We ran SevenNet-0 (machine-learned potential) on InAg2 (Cmcm) (remark: without LO-TO splitting) and found that its highest zone-center phonon is 131 cm-1. When NbTaAs4 (Cm) is calculated with DFT (r2SCAN) (remark: without LO-TO splitting), the highest zone-center phonon is 285 cm-1. When TaNaOCl4 (C2) (biaxially strained by -0.8% in the (100) plane) is calculated with r²SCAN+D3(BJ) (remark: without LO-TO splitting), the highest zone-center phonon is 497 cm-1. In experiments on unstrained MoTe2 (P63/mmc), the highest zone-centre phonon is 290 cm⁻¹ (micro-Raman). When 2H-MoTe2 (P63/mmc) (-1.5% uniaxial strain along [1-100], other dimensions held) is calculated with rVV10 (remark: without LO-TO splitting), the highest zone-center phonon is 275 cm-1. When Ta3Zr2CN4 (P3m1) is calculated with DFT-PBEsol (remark: without LO-TO splitting), the highest zone-center phonon is 653 cm-1. When IrHfGe (P-6m2) is calculated with DFT-PBEsol (remark: without LO-TO splitting), the highest zone-center phonon is 245 cm-1. When Al3InP3Sb (Pmm2) is calculated with SG4 (remark: without LO-TO splitting), the highest zone-center phonon is 419 cm-1. We ran DFT (r2SCAN) on YMg2Si2 (P4/mmm) (biaxially strained by +1.6% in the (001) plane) (remark: without LO-TO splitting) and found that its highest zone-center phonon is 481 cm-1. We ran DFT-PBEsol on ZnPb3STe3 (R3m) (remark: without LO-TO splitting) and found that its highest zone-center phonon is 191 cm-1. We ran DFT-PBEsol on CoV5 (P4/mmm) (remark: without LO-TO splitting) and found that its highest zone-center phonon is 311 cm-1. When PtPd5Ta4 (Cmmm) is calculated with DFT (r2SCAN) (remark: without LO-TO splitting), the highest zone-center phonon is 202 cm-1. We ran BEEF-vdW on α′-InAg3 (Pm-3m) (uniaxially strained by +1% along [111]) (remark: doubtful: the k-mesh, or the interpolation on it, may be too coarse; without LO-TO splitting) and found that its highest zone-center phonon is 134 cm-1. When In3BSbAs3 (Amm2) is calculated with DFT (LDA) (remark: without LO-TO splitting), the highest zone-center phonon is 521 cm-1. We ran hybrid DFT (HSE06) on Zn2HgBeTe4 (P-4m2) (remark: without LO-TO splitting) and found that its highest zone-center phonon is 451 cm-1. When Al3GaP2Sb2 (R3m) is calculated with DFT (r2SCAN) (remark: without LO-TO splitting), the highest zone-center phonon is 436 cm-1. We ran PET-OMat-S (machine-learned potential) on CdCu2GeSSe3 (Cm) (at p = 2 GPa) (remark: without LO-TO splitting) and found that its highest zone-center phonon is 332 cm-1.